Calculated properties

Sc₃GaN₄ in I4/mmm by PET-OMat-S (machine-learned potential) -> formation energy from the elements -1.44 eV/atom
WNbO₄ in Cmmm by DFT (PBEsol) -> formation energy from the elements -2.26 eV/atom
TiIrO₄ in Cmmm by DFT (PBE) (remark: doubtful: it includes the strain energy of another functional's geometry) -> formation energy from the elements -1.89 eV/atom
Cu2ZnSnS4 in I-4 by BLYP (remark: doubtful: it includes the strain energy of another functional's geometry) -> formation energy from the elements -0.43 eV/atom [expt.: formation enthalpy = -467.6 kJ/mol]
Ni₂Cu₃ in C2/m by DFT (PBE) -> formation energy from the elements 0.03 eV/atom
ZrHf₂TaNbN₅ in Imm2 by r2SCAN meta-GGA (remark: doubtful: it includes the strain energy of another functional's geometry) -> formation energy from the elements -1.56 eV/atom
InAl₂P₃ in P3m1 by DFT (PBEsol) -> formation energy from the elements -0.43 eV/atom
GeBiSbTe4 in P21/m, sheet, 1 layer by DFT-LDA (remark: doubtful: it includes the strain energy of another functional's geometry) -> formation energy from the elements -0.09 eV/atom
HfZr₂TaS₈ in P2, 2D sheet, layer number N = 1 by PBE+D3(BJ) -> formation energy from the elements -1.43 eV/atom
CdZnTe₂ in I-42d by PBE+D3(BJ) (remark: doubtful: it includes the strain energy of another functional's geometry) -> formation energy from the elements -0.36 eV/atom
cubic Cs₃AlF₆ by r2SCAN+rVV10 -> formation energy from the elements -3.47 eV/atom
scheelite LuVO₄ by DFT (PBEsol) -> formation energy from the elements -2.97 eV/atom
La₂Pd₂Pt₂Ga₃Al₃ in P-3m1 by DFT (PBE) (remark: doubtful: it includes the strain energy of another functional's geometry) -> formation energy from the elements -0.84 eV/atom
NbWTi2O8 in Immm by DFT (PBE) (remark: doubtful: it includes the strain energy of another functional's geometry) -> formation energy from the elements -2.58 eV/atom
Fe₂Ni₃ in Immm by DFT-LDA (remark: doubtful: it includes the strain energy of another functional's geometry) -> formation energy from the elements 0.01 eV/atom
MoPtNi in Imm2 by DFT (PBE) (remark: doubtful: it includes the strain energy of another functional's geometry) -> formation energy from the elements -0.23 eV/atom
alpha-TiCl3 in R-3 by DFT-LDA (remark: doubtful: it includes the strain energy of another functional's geometry) -> formation energy from the elements -1.82 eV/atom [expt.: formation enthalpy = -691 kJ/mol (α, BiI3 type)]
ZrSi2 in Cmcm by PET-OMat-S (machine-learned potential) -> formation energy from the elements -0.65 eV/atom [expt.: formation enthalpy = -159 kJ/mol (C49, 298 K)]
Y₃InO₆ in Pc by r2SCAN meta-GGA -> formation energy from the elements -3.31 eV/atom
Mo₂P₂O in R-3m by DFT (PBE) (remark: doubtful: it includes the strain energy of another functional's geometry) -> formation energy from the elements -0.45 eV/atom
β-brass (CuZn) in Pm-3m by optB88-vdW -> formation energy from the elements -0.12 eV/atom [expt.: formation enthalpy = -23.9 kJ/mol, or -0.124 eV/atom]
Sc₂TaNbO₈ in P1 by revPBE (remark: doubtful: it includes the strain energy of another functional's geometry) -> formation energy from the elements -2.93 eV/atom
Mg6SiSnGe in Imm2 by LAK (remark: doubtful: it includes the strain energy of another functional's geometry) -> formation energy from the elements -0.14 eV/atom
CdGePAs in R3m by DFT (PBEsol) -> formation energy from the elements 0.10 eV/atom